{"compound": "Zr3Nb3N4", "space_group": "R32", "method": "SG4", "calculated band gap [eV]": 0.00}
{"compound": "BaLa2O4", "space_group": "Fd-3m", "method": "DFT-PBEsol", "bulk modulus B [GPa]": 95}
{"compound": "CdSnAs2", "space_group": "P-4m2", "system": "-1.2% biaxial strain parallel to (001)", "method": "DFT-PBEsol", "lowest zone-center optical phonon frequency (negative if imaginary) [cm-1]": 41.29, "lattice thermal conductivity at 300 K, averaged over x, y and z [W m⁻¹ K⁻¹]": 7.776, "κ_lat ⊥ c at 300 K [W m⁻¹ K⁻¹]": 8.124, "lattice thermal conductivity in the c direction at 300 K [W m⁻¹ K⁻¹]": 7.082, "direction-averaged lattice contribution to the thermal conductivity at 300 K with every element isotopically pure [W m⁻¹ K⁻¹]": 7.952, "measured": "unstrained CdSnAs2 (I-42d): thermal conductivity 6 W/(m K) (polycrystal, 98% dense, 295 K, less the electrons' part, steady state and laser flash), thermal conductivity 4 W/(m K) (298 K)"}
{"compound": "Ti3CuN2", "space_group": "P63/mmc", "method": "HISS", "density of electronic states g(E) within roughly 0.4 eV on either side of the Fermi level [states/eV per atom]": 0.411}
{"compound": "CdGaAsSe", "space_group": "R3m", "method": "DFT-PBEsol", "C44 [GPa]": 23.13, "ν_VRH": 0.302, "longitudinal wave speed cL in a polycrystal [km/s]": 4.133, "S-wave velocity of the polycrystalline material [km/s]": 2.201, "θD from elastic constants [K]": 249.8}
{"compound": "Ba2ZrSnO6", "space_group": "Fm-3m", "system": "under an applied pressure of 4.5 GPa", "method": "DFT-PBEsol", "average ε∞": 4.660, "long-wavelength index of refraction (isotropic average)": 2.159, "refractive index difference ne − no": 0.000, "lowest zone-center optical phonon frequency (negative if imaginary) [cm-1]": -30.59}
{"compound": "Mg4Sn3GeP8", "space_group": "P1", "method": "PET-OMAD-S (machine-learned potential)", "mean atomic volume [Å3/atom]": 24.1}
{"compound": "CdSiAs2", "space_group": "P-4m2", "method": "DFT (LDA)", "remark": "doubtful: it includes the strain energy of another functional's geometry", "ΔHf [eV/atom]": 0.00, "measured": "CdSiAs2 (I-42d): formation enthalpy -74.5 kJ/mol"}
{"compound": "WPtNi2", "space_group": "I-4m2", "method": "DFT-PBEsol", "remark": "without LO-TO splitting", "highest-frequency Γ mode without LO–TO splitting [cm-1]": 255}
{"compound": "CSi7", "space_group": "Pmm2", "method": "DFT-PBEsol", "mean atomic volume [Å3/atom]": 17.1}
{"compound": "In5GaN2P2As2", "space_group": "P1", "method": "DFT-PBEsol", "bulk modulus B [GPa]": 78}
{"compound": "LiMoOsIn", "space_group": "F-43m", "method": "HSE12s", "bulk modulus B [GPa]": 197}